DFT results

trigonal AlGeO3 in P-31m, #162 by evGW0@PBEsol => calculated smallest direct gap 6.210 eV
cubic CdAgRhH6 in F-43m, #216 by r2SCAN => volume 9.0 Å³/atom
hexagonal SrAu2Al3 in P6/mmm, #191 by HSE06 => density of states within about 0.4 eV of the Fermi level 0.282 states/eV per atom, highest zone-centre vibration of the computed cell 358.4 cm⁻¹
trigonal Fe2Co3Ge in P-3m1, #164, -2% strain applied along the [0001] axis by r2SCAN => volume 11.5 Å³/atom
cubic Sr3MgN in Pm-3m, #221 by optB88-vdW => density of states within about 0.2 eV of the Fermi level 0.782 states/eV per atom
orthorhombic CsScTe2 in Ama2, #40 by PBEsol => mean electron effective mass 1.83 m_e
orthorhombic Sr4Pd4SbAs3 in Imm2, #44 by PET-OMAD-S (machine-learned potential) => formation energy -0.93 eV/atom
rhombohedral Pb2Ge2STe3 in R3m, #160 by HSE06 => calculated smallest direct gap 1.156 eV
Mg3HgS4 in Cmmm, +1.8% shear strain between [100] and [010] by PBEsol => energy relative to the unstrained cell 0.775 meV/atom, shear stress 0.753 GPa
antiperovskite Cr3PtN by r2SCAN (remark: not the ground state; doubtful) => calculated band gap 0.00 eV
YAsTe in P4/nmm by PBEsol => density 6.696 g/cm³, mean distance to the nearest neighbour 2.972 Å, lattice constant a 4.020 Å, lattice constant c 8.945 Å, mean distance from the Y site to its 9 nearest neighbours 3.068 Å
TiRuRhMg in F-43m by PBEsol => phonon-limited resistivity at 300 K 11.9 μΩ cm
rhombohedral LuIn3C6N12 in R3, #146 by PET-MAD-S 1.6 (machine-learned potential) => bulk modulus 73 GPa
orthorhombic Ba2ZnO3 in Immm, #71 by PBEsol => calculated smallest direct gap 0.826 eV
trigonal HgGeS in P3m1, #156, -1.2% biaxial strain parallel to (0001) by rVV10 => lowest optical phonon at the zone centre (negative if imaginary) 21.50 cm⁻¹
orthorhombic Cd7S4Te2Se in Imm2, #44 by PET-MAD-S 1.6 (machine-learned potential) => formation energy -0.73 eV/atom
ZnGa2GeN4 in Pmm2 by PBEsol on HSE06 bands with spin–orbit coupling => electron mobility at 300 K (mean over directions) 1348 cm²/(V s), hole mobility at 300 K (mean over directions) 56.43 cm²/(V s)
orthorhombic Ba4SeTe3 in Cmmm, #65, (001) in-plane biaxial strain of +1.6%, no out-of-plane cell relaxation by SCAN => calculated smallest direct gap 1.965 eV
V2MoCr in F-43m, +3% biaxial strain in the (001) plane by PET-OMat-S (machine-learned potential) (remark: without LO-TO splitting) => highest zone-center phonon frequency 289 cm-1
triclinic ScGaN2 in P1, #1 by r2SCAN => formation energy -1.18 eV/atom
rhombohedral Nb4N3 in R-3m, #166 by PET-MAD-S 1.6 (machine-learned potential) => lowest optical phonon at the zone centre (negative if imaginary) 79.66 cm⁻¹
orthorhombic HfSi2GeO8 in Cmm2, #35 by PBEsol => formation energy -2.65 eV/atom
AuIn3As2Te2 in P-4m2 by BEEF-vdW => volume 32.8 Å³/atom
Ti3Ta2NbW3Al3 in Cmm2 by r2SCAN => formation energy -0.25 eV/atom
BaSrZn2O2S2 in P3m1 by LDA+U => mean electronic relative permittivity 4.906, long-wavelength refractive index (mean over directions) 2.215, birefringence (extraordinary less ordinary index) -0.210
trigonal CsAgPtF6 in P312, #149 by r²SCAN-L => volume 21.0 Å³/atom
monoclinic CaAuInGa in C2/m, #12, external pressure of 3 GPa by r2SCAN => lattice constant a 10.39 Å, lattice constant b 4.479 Å, lattice constant c 7.132 Å, density 8.438 g/cm³, mean distance to the nearest neighbour 2.777 Å, shortest distance from Ga to its first shell of neighbours 2.634 Å
monoclinic dilead trioxide in P21/c, #14 by PBEsol => volume 15.4 Å³/atom; vs measured: volume 15.28 Å³/atom (diffraction)
MgRhZn in Amm2, +3% biaxial strain in the (100) plane by r2SCAN => volume 15.1 Å³/atom
orthorhombic NiPd5GeSi2 in Amm2, #38 by SOGGA11 => density of states within about 0.2 eV of the Fermi level 0.242 states/eV per atom
trigonal CaMg2P2 in P-3m1, #164 by PET-OMAD-S (machine-learned potential) => formation energy -0.97 eV/atom
AuRhSe2 in R-3m by PET-OMAD-S (machine-learned potential) => elastic constant C44 14.65 GPa, Poisson's ratio (Hill average) 0.377, longitudinal speed of sound in a polycrystal 3.658 km/s, transverse speed of sound in a polycrystal 1.627 km/s, elastic Debye temperature 197.0 K